First-principles data

- In3Ga5N8 (Cm), neutral Ga vacancy (site 3 of 3), 32-atom cell: WC total magnetization of the cell 2.944 μ_B, max. atomic spin moment ms 0.632 μ_B
- Al2NSc6 (Fm-3m): hybrid DFT (HSE06) calculated energy gap 0.00 eV
- In3Ni7(100) surface (C2/m), 13.0 Å slab: DFT-PBEsol work function 4.42 eV
- Ge11Sn (C222), Ga(Sn) defect, site fraction 1/4: DFT (r2SCAN) cell length a 5.730 Å, cell parameter along the b axis 17.19 Å, c lattice constant 5.739 Å, mean distance between the dopant and its 4 nearest neighbours 2.436 Å, relative change in volume per atom -1.040 %
- Ge2Si5C (Cm), (010) surface, 7.3 Å film: r²SCAN+D3(BJ)+SOC E_vac − E_CBM 4.44 eV
- Fe2Ge3Mn3 (Fmmm): DFT-PBEsol mean density of states in a window of roughly ±0.4 eV centred on EF 0.859 states/eV per atom, spin polarisation near the Fermi level -5.31 %, max. atomic spin moment ms 2.321 μ_B, MAE per atom (> 0 for easy axis) 0.003 meV atom⁻¹, Ku 0.038 MJ/m³, M_orb for the most magnetic atomic species 0.013 μ_B
- Bi3NiPt (P2_1/m): DFT (r2SCAN) bulk modulus B 71 GPa
- Ba2CuF6 (Cmce): PET-OMat-S (machine-learned potential) mean atomic volume 16.2 Å^3/atom [lab value: volume 15.09 Å³/atom (diffraction)]
- CoFeNi2Pt4(100) surface (I4/mmm), 7.6 Å slab: DFT (r2SCAN) (remark: doubtful: it includes the strain energy of another functional's geometry) surface energy σ 2.29 J/m2
- Cu2LaLuO2Se2 (P4mm), P(O) defect, site fraction 1/8: DFT-PBEsol substitutional energy 7.57 eV
- GeNb8 (Fmmm): hybrid DFT (HSE06) mean density of states in a window of roughly ±0.2 eV centred on EF 0.715 states/eV per atom
- Ba3Ru2O7 (I4/mmm), neutral Ba vacancy (12-fold site), 24-atom cell: DFT-PBEsol (remark: doubtful) total magnetization of the cell 5.902 μ_B